Simulation summary

Neutral Se<sub>S</sub> in Be<sub>2</sub>Zn<sub>4</sub>SSe<sub>5</sub> (#156) (48-atom host supercell) was studied in TM, where its calculated largest energy gap near the Fermi level equals 1.998 eV and its calculated energy gap between occupied and unoccupied states equals 1.998 eV.
Neutral V<sub>Ga</sub> in Li<sub>2</sub>TlGaSe<sub>4</sub> (lithium thallium gallium selenide) (#82) (64-atom host supercell) was studied in RS-DDH, where its calculated largest energy gap near the Fermi level equals 1.109 eV, its calculated energy gap between occupied and unoccupied states equals 1.109 eV, its net spin magnetization integrated over the cell equals 1 Bohr magnetons and its highest spin magnetic moment among all atomic sites equals 0.172 Bohr magnetons.
As<sub>Se</sub> in a sheet of HgTeSe<sub>2</sub> (substitution level 1/24) was studied in hybrid DFT (HSE06), where its calculated largest energy gap near the Fermi level equals 1.631 eV, its calculated energy gap between occupied and unoccupied states equals 0.484 eV, its net spin magnetization integrated over the cell equals 1 Bohr magnetons and its highest spin magnetic moment among all atomic sites equals 0.132 Bohr magnetons.
Ga<sub>Zn</sub> in Mg<sub>3</sub>Cd<sub>3</sub>Zn<sub>2</sub>O<sub>8</sub> (magnesium cadmium zinc oxide) (#12) (substitution level 1/4) was studied in DFT (r2SCAN), where its calculated largest energy gap near the Fermi level equals 1.557 eV and its calculated energy gap between occupied and unoccupied states equals 0.000 eV.
Within DFT (r2SCAN), K<sub>Ba</sub> (8-fold site) in Ba<sub>3</sub>Sn<sub>2</sub>O<sub>7</sub> (barium tin oxide) (#10) (substitution level 1/6) is found to have a calculated largest energy gap near the Fermi level of 2.383 eV and a calculated energy gap between occupied and unoccupied states of 0.000 eV.
Within hybrid DFT (HSE06), In<sub>3</sub>Ga<sub>4</sub>AlAs<sub>8</sub> (indium gallium aluminum arsenide) (#38) is found to have a calculated largest energy gap near the Fermi level of 1.024 eV and a calculated energy gap between occupied and unoccupied states of 1.024 eV.
Within DFT (LDA), a neutral Mo-on-Te antisite (next to 1 Mo and 2 W) in a sheet of W2MoS4Te2 (27-atom cell) (remark: doubtful) is found to have a calculated largest energy gap near the Fermi level of 0.476 eV.
P<sub>Si</sub> (site 6 of 14) in GeSi<sub>7</sub> (#1) (substitution level 1/28) was studied in DFT (r2SCAN), where its calculated largest energy gap near the Fermi level equals 0.670 eV and its calculated energy gap between occupied and unoccupied states equals 0.000 eV.
Sn substituting for Bi in YTl2BiS4 (P2/m) (1 in 4) was studied in DFT (r2SCAN), where its calculated largest energy gap near the Fermi level equals 0.356 eV and its calculated energy gap between occupied and unoccupied states equals 0.000 eV.
Within PBE0, Bi<sub>Ta</sub> (3-fold site) in hexagonal perovskite Ba<sub>5</sub>Ta<sub>4</sub>O<sub>15</sub> (substitution level 1/4) is found to have a calculated largest energy gap near the Fermi level of 4.027 eV and a calculated energy gap between occupied and unoccupied states of 4.027 eV. When Ba5Ta4O15 (P-3m1) is measured, the band gap is 4.06 eV (undoped).
Within WC, Mn<sub>Mo</sub> in Mo<sub>3</sub>S<sub>4</sub> (molybdenum sulfide) (#148) (substitution level 1/12) is found to have a calculated largest energy gap near the Fermi level of 0.445 eV and a calculated energy gap between occupied and unoccupied states of 0.000 eV. In experiments on undoped Mo3S4 (Mo6PbS8 type, R-3), the band gap is 0 eV (a metal, no gap).
Within hybrid DFT (HSE06), Sc<sub>Mg</sub> in MgMoN<sub>2</sub> (magnesium molybdenum nitride) (#194) (25% Sc doping) (remark: doubtful) is found to have a calculated largest energy gap near the Fermi level of 0.563 eV.
Al<sub>W</sub> (site 2 of 2) in gamma-WO<sub>3</sub> (substitution level 1/8) was studied in optB88-vdW, where its calculated largest energy gap near the Fermi level equals 0.931 eV and its calculated energy gap between occupied and unoccupied states equals 0.187 eV. Experimentally, undoped WO3 (P21/c) has a band gap of 2.8 eV (approximate).
HgZn<sub>2</sub>Se<sub>2</sub>Te (#156) was studied in r2SCANh, where its calculated largest energy gap near the Fermi level equals 0.930 eV and its calculated energy gap between occupied and unoccupied states equals 0.930 eV.
Within MVS, neutral Mg<sub>Li</sub> (next to 4 Li and 4 Si) in Li<sub>2</sub>MgSi (lithium magnesium silicide) (#216) (64-atom host supercell) is found to have a calculated largest energy gap near the Fermi level of 0.740 eV and a calculated energy gap between occupied and unoccupied states of 0.000 eV.
Within hybrid DFT (HSE06), YAlCO (#186) is found to have a calculated largest energy gap near the Fermi level of 2.225 eV and a calculated energy gap between occupied and unoccupied states of 2.225 eV.
Within B3PW91, Fe<sub>Co</sub> in Cu<sub>2</sub>CoSiO<sub>5</sub> (#12) (substitution level 1/4) (remark: doubtful: the run may have ended in a false, metastable or unconverged electronic or spin state) is found to have a calculated largest energy gap near the Fermi level of 1.418 eV and a net spin magnetization integrated over the cell of 13 Bohr magnetons.
Li<sub>5</sub>PbNb<sub>2</sub>O<sub>8</sub> (lithium lead niobium oxide) (#3) (dopants far apart) was studied in DFT (r2SCAN), where its calculated largest energy gap near the Fermi level equals 1.684 eV and its calculated energy gap between occupied and unoccupied states equals 0.195 eV.
A neutral In vacancy (site 1 of 2) in CsTlIn2I4 (P2/m) (32-atom cell) was studied in r2SCAN0 (remark: doubtful: the k-mesh, or the interpolation on it, may be too coarse), where its calculated largest energy gap near the Fermi level equals 2.659 eV.
Within DFT-PBEsol, Cl substituting for S (site 5 of 5) in Mg2Cd5S5Se2 (Cm) (20% Cl) is found to have a calculated largest energy gap near the Fermi level of 0.821 eV and a calculated energy gap between occupied and unoccupied states of 0.000 eV.
Y<sub>6</sub>MoO<sub>12</sub> (yttrium molybdenum oxide) (#148) was studied in DD-r2SCANH, where its calculated largest energy gap near the Fermi level equals 4.617 eV and its calculated energy gap between occupied and unoccupied states equals 4.617 eV.
Li<sub>2</sub>In<sub>2</sub>STe<sub>3</sub> (#5) was studied in DFT (r2SCAN), where its calculated largest energy gap near the Fermi level equals 1.873 eV and its calculated energy gap between occupied and unoccupied states equals 1.873 eV.
Within hybrid DFT (HSE06), MgLa<sub>2</sub>GeO<sub>6</sub> (#148) is found to have a calculated largest energy gap near the Fermi level of 6.196 eV and a calculated energy gap between occupied and unoccupied states of 6.196 eV.
TiCoPtAl (R3m) was studied in HSE12s, where its calculated largest energy gap near the Fermi level equals 0.475 eV, its calculated energy gap between occupied and unoccupied states equals 0.475 eV and its highest spin magnetic moment among all atomic sites equals 1.951 Bohr magnetons.
Within DFT (r2SCAN), Hf substituting for Lu in Sr2LuBiO6 (C2/m) (1 in 4) is found to have a calculated largest energy gap near the Fermi level of 2.268 eV and a calculated energy gap between occupied and unoccupied states of 0.000 eV.
Within HSE06+D3(BJ), neutral V<sub>I</sub> (site 1 of 3) in Sc<sub>2</sub>I<sub>3</sub> (scandium iodide) (#12) (30-atom host supercell) is found to have a calculated largest energy gap near the Fermi level of 0.878 eV, a calculated energy gap between occupied and unoccupied states of 0.878 eV, a net spin magnetization integrated over the cell of 1 Bohr magnetons and a highest spin magnetic moment among all atomic sites of 0.241 Bohr magnetons.
Neutral V<sub>Na</sub> in post-perovskite NaZnF<sub>3</sub> (30-atom host supercell) was studied in DD-RSH-CAM (remark: doubtful), where its calculated largest energy gap near the Fermi level equals 8.583 eV and its net spin magnetization integrated over the cell equals 1 Bohr magnetons.
Rb replacing K (site 2 of 3) in monoclinic K3NaCu2P2 (Pm) (1 in 12) was studied in HSEsol, where its calculated largest energy gap near the Fermi level equals 1.624 eV and its calculated energy gap between occupied and unoccupied states equals 1.624 eV.
Within hybrid DFT (HSE06), neutral V<sub>Cd</sub> (next to 2 F and 4 O) in Cd<sub>5</sub>B<sub>3</sub>O<sub>9</sub>F (#8) (36-atom host supercell) is found to have a calculated largest energy gap near the Fermi level of 2.856 eV, a calculated energy gap between occupied and unoccupied states of 0.084 eV, a net spin magnetization integrated over the cell of 2 Bohr magnetons and a highest spin magnetic moment among all atomic sites of 0.391 Bohr magnetons.
Within DFT-PBEsol, As substituting for In in InGaZnO4 (R3m) (1 in 4) is found to have a calculated largest energy gap near the Fermi level of 1.091 eV and a calculated energy gap between occupied and unoccupied states of 1.091 eV. Experiment gives undoped InGaZnO4 (R-3m) a band gap of 3.27 eV (powder, optical gap).
Within hybrid DFT (HSE06), Se substituting for O in Bi4Si3O12 (I-43d) (1 in 24) is found to have a calculated largest energy gap near the Fermi level of 4.335 eV and a calculated energy gap between occupied and unoccupied states of 4.335 eV. Measurements on undoped Bi4Si3O12 (I-43d) find an optical gap of 4.35 eV (single crystal, transmission cut-off wavelength).
Ge<sub>O</sub> (site 3 of 3) in β-Y<sub>2</sub>Si<sub>2</sub>O<sub>7</sub> (4.76% Ge doping) was studied in hybrid DFT (HSE06), where its calculated largest energy gap near the Fermi level equals 2.330 eV and its calculated energy gap between occupied and unoccupied states equals 2.330 eV.